Computed values

We ran GGA-PBEsol on tetragonal Co2 Fe3 Mn1 (space group P4/mmm, no. 123) and found that its density is 8.649 g cm⁻³, its mean nearest-neighbour distance is 2.414 angstrom, its unit cell dimension a is 2.782 angstrom, its c is 8.442 angstrom and its average Mn-site bond length (14 nearest neighbors) is 2.575 angstrom.

We ran GGA-PBE on cubic In2 Ni1 Sn1 (space group Fm-3m, no. 225) and found that its ΔH$_f$ is 0.29 eV atom⁻¹.

We ran GGA-PBEsol on monoclinic As2 Ga3 In3 N4 (space group Cm, no. 8) (under biaxial strain of +1% in the (001) plane) and found that its unit cell dimension a is 13.58 angstrom, its unit-cell edge length b is 3.572 angstrom, its c is 8.684 angstrom, its density is 6.218 g cm⁻³, its mean nearest-neighbour distance is 2.105 angstrom and its shortest center-to-vertex distance in the Ga coordination polyhedron is 1.931 angstrom.

When trigonal Bi4 Sb2 Se1 Te5 (space group P3m1, no. 156) (under biaxial strain of +1% in the (0001) plane) is calculated with LDA (remark: doubtful: the gap is so narrow that the bands may be crossed or inverted), the calculated minimum direct energy gap is 0.140 eV.

We ran revPBE on cubic Hf3 N4 Ti1 (space group Pm-3m, no. 221) and found that its density of states within about 0.2 eV of the Fermi energy is 0.405 states/eV per atom, its G$_{VRH}$ is 161.0 GPa, its Hill-averaged Young's modulus is 400.3 GPa, its elastic tensor component C$_{11}$ is 553.4 GPa, its elastic tensor component C$_{12}$ is 113.1 GPa and its elastic tensor component C$_{44}$ is 130.3 GPa.

When HfSiCSn (space group P3m1) is calculated with rVV10, the density of states within about 0.4 eV of the Fermi energy is 0.522 states/eV per atom.

When trigonal S1 Se1 Zn2 (space group P3m1, no. 156) (pressurized to 1 GPa) is calculated with LDA (remark: without LO-TO splitting), the highest optical phonon frequency at Γ is 366 cm⁻¹.

We ran GGA-PBE on hexagonal Hf2 Mn3 Ni1 (space group P6$_3$/mmc, no. 194) and found that its total magnetic moment per atom is 0.00 μ_B/atom.

When orthorhombic Ge7 Si1 (space group Pmm2, no. 25) (under biaxial strain of +1.5% in the (100) plane) is calculated with GFN1-xTB (tight binding), the lowest q = 0 optical phonon frequency ν$_{opt}$ (minus sign if imaginary) is 62.86 cm⁻¹.

When HfZr2CN2 (space group C2/c) is calculated with r²SCAN, the calculated band gap E$_g$ is 0.00 eV.

We ran revPBE on tetragonal Ca2 Mn1 O6 Ti1 (space group P4/mmm, no. 123) (remark: not the ground state; doubtful: it includes the strain energy of another functional's geometry) and found that its ΔH$_f$ is -2.58 eV atom⁻¹.

We ran HSE06@PBE on Na6S5O (space group P31m) (-1% biaxial strain in the (0001) plane) and found that its calculated band gap E$_g$ is 2.08 eV.

When ZrTiSe4 (space group I-4m2) (+3% biaxial strain in the (001) plane) is calculated with PET-OMat-S (machine-learned potential), the strain-induced change in total energy is 21.39 meV atom⁻¹ and the mean in-plane stress σ$_∥$ (positive = tensile) is 4.233 GPa.

We ran PET-OMAD-S (machine-learned potential) on beta-TiPt and found that its V/N is 15.4 A^3/atom. When it is measured, the volume is 16.26 Å³/atom (diffraction).

When monoclinic Ge1 Si1 Ti1 (space group C2/m, no. 12) (under biaxial strain of +2.4% in the (001) plane) is calculated with LDA, the calculated band gap E$_g$ is 0.00 eV.

We ran GGA-PBE on orthorhombic Ir3 Pt1 (space group Cmmm, no. 65) (uniaxial strain ε = +0.8% along [100]) and found that its unit cell dimension a is 5.541 angstrom, its unit-cell edge length b is 7.759 angstrom, its c is 2.760 angstrom, its density is 21.60 g cm⁻³, its mean nearest-neighbour distance is 2.754 angstrom and its shortest center-to-vertex distance in the Ir coordination polyhedron is 2.754 angstrom.

We ran GGA-PBEsol on monoclinic Ge3 O8 Ti1 (space group C2/m, no. 12) and found that its V/N is 9.7 A^3/atom.

When tetragonal K1 Li1 N2 Sn1 (space group P-4m2, no. 115) (under biaxial strain of +0.5% in the (100) plane) is calculated with HSE06@PBE, the calculated band gap E$_g$ is 1.51 eV.

When InGa2AlO6 (space group R3) (-3% uniaxial strain along [0001]) is calculated with r²SCAN, the calculated band gap E$_g$ is 3.44 eV.

We ran PET-OMat-S (machine-learned potential) on cubic Cd1 Sn3 Te4 (space group Pm-3m, no. 221) and found that its compression modulus is 40 GPa.

When tetragonal Ge1 Ir2 Si2 (space group I4/mmm, no. 139) (+2.25% biaxial strain parallel to (001), zero out-of-plane strain) is calculated with GGA-PBEsol, the density of states within about 0.2 eV of the Fermi energy is 0.433 states/eV per atom, the strain-induced change in total energy is 19.85 meV atom⁻¹ and the mean in-plane stress σ$_∥$ (positive = tensile) is 8.623 GPa.

When orthorhombic Pt1 Si2 Zr1 (space group Pmn2$_1$, no. 31) (under biaxial strain of +3% in the (001) plane) is calculated with LDA, the V/N is 15.8 A^3/atom.

We ran GGA-PBEsol on Ba2SnPbO6 (space group P4/mmm) (-1% biaxial strain in the (100) plane) (remark: doubtful) and found that its density of states within about 0.2 eV of the Fermi energy is 0.036 states/eV per atom.

We ran GGA-PBEsol on BaZrIn3Sn3 (space group P4mm) (remark: doubtful: it includes the strain energy of another functional's geometry) and found that its ΔH$_f$ is -0.30 eV atom⁻¹.